DFT results

monoclinic magnesium metasilicate (space group No. 12); PET-OMat-S+D3(BJ) (machine-learned potential); cell volume per atom: 9.2 Å³ per atom; vs lab value: MgSiO3 (Pbca): volume = 10.42 Å³/atom (diffraction)
Zn3SeTe2 (space group Imm2); GGA-PBEsol; lattice parameter a: 4.196 angstrom; lattice parameter b: 12.58 angstrom; unit cell dimension c: 5.912 angstrom; theoretical density: 5.645 g/cm³; nearest-neighbor distance averaged over all atoms: 2.508 angstrom; shortest interatomic distance: 2.445 angstrom
LiF (space group Fm-3m), (110) surface, 10.1 Å film; GGA-PBE; valence band maximum below the vacuum level: 7.19 eV; vs lab value: LiF (Fm-3m): ionisation energy = 12.3 eV (approximate; called work function, vacuum level to valence band top)
hexagonal Y2OTe2 (space group No. 187); GGA-PBE; lattice parameter a: 4.004 angstrom; unit cell dimension c: 10.05 angstrom; theoretical density: 5.343 g/cm³; nearest-neighbor distance averaged over all atoms: 2.735 angstrom; shortest interatomic distance: 2.312 angstrom
C54 TiGe2 (space group Fddd), (100) surface, 7.6 Å film; GGA-PBE; electronic density of states near the Fermi level (within about 0.2 eV): 0.792 states/eV per atom
BN, Ge substituting for N in a sheet, 1 in 16; GGA-PBEsol; CBM depth below vacuum: 4.71 eV
cubic ordered Al0.75Ga0.25N (space group No. 221), tin on the gallium site, on 1 of 4 sublattice sites; HSEsol (remark: doubtful: the moment doesn't fit the electron count, so bands are partly filled on this k-mesh); calculated largest gap near EF: 2.292 eV; calculated HOMO-LUMO gap: 0.000 eV; net μ_spin per cell: 0.737 μB; largest atomic spin magnetic moment: 0.245 μB; vs lab value: Al0.75Ga0.25N (alloy, wurtzite, P63mc): band gap = 5.25 eV (film, 300 K, deep-UV photoluminescence)
rhombohedral nickel(II) oxide (space group No. 166), neutral oxygen self-interstitial, 28 atoms per supercell; vdW-DF-cx; net μ_spin per cell: 0.000 μB; largest atomic spin magnetic moment: 1.226 μB
monoclinic LiAsSe2 (space group No. 12), silicon on the arsenic site, on 1 of 8 sublattice sites; GGA-PBEsol; calculated HOMO-LUMO gap: 0.000 eV
trigonal Sc2Ge2S5 (space group No. 164); rev-vdW-DF2; ΔHf: -1.28 eV per atom
TaNb3Ru4, (010) film, about 12 Å thick (on the ordered crystal's own axes), with V for the outermost Nb; r2SCAN meta-GGA; workfunction: 4.74 eV
anatase-type ZrO2 (space group I41/amd), (001) surface, 8.1 Å film; GGA-PBE; valence band maximum below the vacuum level: 5.94 eV
cubic ordered GaAs0.25P0.75 (space group No. 215); DFT-LDA; bulk elastic modulus: 86 GPa
monoclinic ordered In0.6Al0.4As (space group No. 8), tellurium on the arsenic site (site 2 of 5), on 1 of 15 sublattice sites; PET-OMat-S+D3(BJ) (machine-learned potential); ΔE_sub: 0.14 eV
trigonal Cd2Zn2Se3Te (space group No. 156), neutral cadmium vacancy defect (next to 4 Se), 32 atoms per supercell; GGA-PBEsol (remark: doubtful); net μ_spin per cell: 0.332 μB; largest atomic spin magnetic moment: 0.042 μB
monoclinic Ag6CuLiO4 (space group No. 5), chlorine on the oxygen site, on 1 of 8 sublattice sites; MACE-MPA-0+D3(BJ) (machine-learned potential); ΔE_sub: 0.96 eV